Simulation summary

beta-Ga2Se3 (Cc) by DFT (PBEsol) → volume 24.5 Å³ per atom; vs expt.: volume 24.56 Å³/atom (diffraction)
cementite (Fe<sub>3</sub>C) (Pnma), uniaxially strained by +2% along [001] by DFT (PBE) → volume 9.7 Å³ per atom; vs expt.: unstrained Fe3C (Pnma): volume 9.67 Å³/atom (80 K, diffraction)